{"formula": "hexagonal Co7 Ge4", "sg": "P-6m2", "case": "+1.5% (0001) biaxial strain", "xc": "AM05", "density of states within about 0.4 eV of the Fermi level [states/eV per atom]": 1.134, "spin polarisation near the Fermi level [%]": -29.62, "largest spin moment on one atom [μB]": 0.993}
{"formula": "rhombohedral Ge1 Si2 Sn1", "sg": "R3m", "xc": "PET-OMat-S (machine-learned potential)", "formation energy [eV per atom]": 0.11}
{"formula": "tetragonal Cr1 F4 Li1", "sg": "I41/amd", "xc": "PBE+U", "magnetic moment [μB per atom]": 0.50}
{"formula": "rock-salt AlAs", "sg": "Fm-3m", "xc": "PBE", "density of states within about 0.2 eV of the Fermi level [states/eV per atom]": 0.427, "mean Fermi velocity [10⁵ m/s]": 7.469, "shear modulus (Hill average) [GPa]": 31.87, "Young's modulus (Hill average) [GPa]": 84.67, "elastic constant C11 [GPa]": 161.0, "elastic constant C12 [GPa]": 42.78, "experimental value": "AlAs (F-43m): shear modulus = 42.4 GPa, Young's modulus = 116 GPa"}
{"formula": "beta-Bi2Pd", "xc": "optB88-vdW", "elastic Debye temperature [K]": 122.5, "experimental value": "Debye temperature = 138 K (tetragonal beta phase, single crystal, calorimetric, relaxation calorimetry)"}
{"formula": "GaAlP2", "sg": "P-4m2", "case": "-1% biaxial strain in the (001) plane", "xc": "PBE", "lattice constant a [Å]": 3.857, "lattice constant c [Å]": 5.549, "density [g/cm³]": 3.192, "mean distance to the nearest neighbour [Å]": 2.374, "shortest distance from P to its first shell of neighbours [Å]": 2.372, "longest distance from P to its first shell of neighbours [Å]": 2.379}
{"formula": "cubic C1 Si7", "sg": "P-43m", "xc": "r²SCAN+rVV10", "remark": "doubtful", "density of states within about 0.2 eV of the Fermi level [states/eV per atom]": 0.030}
{"formula": "GaN (gallium mononitride)", "xc": "SCAN", "volume [Å³ per atom]": 11.4, "experimental value": "volume = 11.52 Å³/atom (diffraction)"}
{"formula": "monoclinic S3 Se5 W4", "sg": "Cm", "case": "ordering with Cm symmetry, 45% of pairs unlike", "xc": "r²SCAN+D3(BJ)", "formation energy [eV per atom]": -0.75}
{"formula": "tetragonal Mn1 Na2 P2 Zn1", "sg": "P-4m2", "xc": "PBE", "electron effective mass [electron masses]": 0.48}
{"formula": "rhombohedral Cd1 O6 Zn5", "sg": "R3", "case": "at the lattice parameters of MgZn5O6", "xc": "HSE06@PBE", "calculated band gap [eV]": 2.26}
{"formula": "orthorhombic C1 N3 Ti4", "sg": "Cmmm", "xc": "PBE", "density of states within about 0.2 eV of the Fermi level [states/eV per atom]": 0.357}
{"formula": "rhombohedral CuCrS2 (copper chromium disulfide)", "sg": "R-3m", "xc": "MACE-MPA-0 (machine-learned potential)", "volume [Å³ per atom]": 18.6, "experimental value": "CuCrS2 (R3m): volume = 16.35 Å³/atom (diffraction)"}
{"formula": "orthorhombic Al3 As2 P1", "sg": "Cmc21", "xc": "PBEsol", "remark": "doubtful", "electron effective mass [electron masses]": 0.31}
{"formula": "monoclinic Ge1 Nb2 Si3 Ta2", "sg": "Pm", "xc": "PBEsol", "density of states within about 0.2 eV of the Fermi level [states/eV per atom]": 0.401}
{"formula": "3R graphite (carbon)", "case": "input structure: variant 2 in space group R-3m", "xc": "PBE", "remark": "doubtful: it includes the strain energy of another functional's geometry", "energy relative to the P63/mmc structure [meV/atom]": -0.17}
{"formula": "monoclinic Hf1 N4 Nb1 Ta1 Ti1", "sg": "P2/m", "xc": "PBEsol", "volume [Å³ per atom]": 10.4}
{"formula": "rhombohedral Ga5 In1 P6", "sg": "R3", "xc": "GFN1-xTB (tight binding)", "elastic constant C44 [GPa]": 30.37, "Poisson's ratio (Hill average)": 0.277, "Vickers hardness (empirical estimate) [GPa]": 5.636, "longitudinal speed of sound in a polycrystal [km/s]": 5.552, "transverse speed of sound in a polycrystal [km/s]": 3.084, "elastic Debye temperature [K]": 360.1}
{"formula": "monoclinic Al1 Ga1 In1 N3", "sg": "Cm", "xc": "SevenNet-0 (machine-learned potential)", "volume [Å³ per atom]": 12.6}
{"formula": "orthorhombic Si1 Sn1", "sg": "Imm2", "case": "-1.2% (001) biaxial strain", "xc": "PW91", "volume [Å³ per atom]": 27.9}
{"formula": "trigonal Be3 C1 S1", "sg": "P3m1", "case": "ε_biax = -3.6% in the (0001) plane, all other strains zero", "xc": "PBE+D3(BJ)", "mean distance to the nearest neighbour [Å]": 1.861, "shortest distance from Be to its first shell of neighbours [Å]": 1.815}
{"formula": "Re3S4Cl", "sg": "P-1", "xc": "PBE+D3(BJ)", "remark": "doubtful", "electron effective mass [electron masses]": 1.21}
{"formula": "trigonal Bi1 Ca1 Mg2 P1", "sg": "P3m1", "xc": "PBEsol", "volume [Å³ per atom]": 25.1}
{"formula": "monoclinic Be1 Cd2 Hg1 Te4", "sg": "Pm", "case": "-0.75% (010) biaxial strain", "xc": "PBE", "volume [Å³ per atom]": 32.2}